Within TASK, Al5P4As in I-4 is found to have a calculated minimum direct band gap of 2.887 eV.
rhombohedral Sb2S2Se in R-3m was studied in DSH, where its calculated minimum direct band gap equals 1.033 eV. Experiment gives Sb2S2Se (alloy, Pnma) a band gap of 1.42 eV (film, optical transmission).
trigonal TeP2O6F2 in P-3 (under biaxial strain of +1% in the (0001) plane) was studied in HSE06+D3, where its calculated minimum direct band gap equals 5.050 eV, its elastic strain energy equals 0.224 meV/atom and its mean biaxial stress (tension positive) equals 0.500 GPa.
Within HSE06, hexagonal lithium strontium phosphide LiSrP in P63/mmc (at the lattice parameters of LiBaP) is found to have a calculated minimum direct band gap of 1.644 eV.
Within evGW0@r2SCAN, rhombohedral CdIn4P4Se in R3m (shear strain of +3.6% between the [1-100] and [11-20] directions) is found to have a calculated minimum direct band gap of 1.152 eV.
Within HSE06, tetragonal BiSbO4 in I41/a is found to have a calculated minimum direct band gap of 3.855 eV.
bismuthinite (Bi2S3) was studied in HSE12, where its calculated minimum direct band gap equals 2.289 eV. When Bi2S3 (Pnma) is measured, the smallest direct gap is 1.7 eV (electrodeposited film).
monoclinic Mo3S3Se2Te in Cm was studied in mTASK, where its calculated minimum direct band gap equals 1.693 eV.
monoclinic Zn5Se3STe in Cm was studied in vdW-DF3-opt1, where its calculated minimum direct band gap equals 0.841 eV.
O1-NiO2 in P-3m1 ([1-100] axis strained uniaxially by -0.75%) was studied in r2SCAN+rVV10, where its calculated minimum direct band gap equals 1.380 eV.
Within B3LYP, triclinic Li2MgSnSe3S in P1 is found to have a calculated minimum direct band gap of 3.101 eV.
Ag2ZnSiS4 in I-42m was studied in LDA+U, where its calculated minimum direct band gap equals 1.179 eV. Experiment gives Ag2ZnSiS4 (Pc) an optical gap of 3.28 eV (at an unstated temperature, by diffuse reflectance spectroscopy).
cubic LaSeCl in F-43m was studied in TASK, where its calculated minimum direct band gap equals 4.180 eV.
Within PBEsol, tetragonal Cs4RbCuO2Te in P4/mmm (shear strain of +1.12% between the [110] and [001] directions) is found to have a calculated minimum direct band gap of 0.758 eV.
Within GW (G0W0 from HSE06), orthorhombic gallium aluminum nitride GaAl3N4 in Amm2 ([100] axis strained uniaxially by -1%) is found to have a calculated minimum direct band gap of 5.056 eV. Experiment gives Al0.75Ga0.25N (alloy, wurtzite, P63mc) a band gap of 5.25 eV (film, 300 K, deep-UV photoluminescence).
Within HSE06, monoclinic Cd2MgHg2ZnS6 in Cm (under biaxial strain of -2% in the (001) plane) is found to have a calculated minimum direct band gap of 1.835 eV.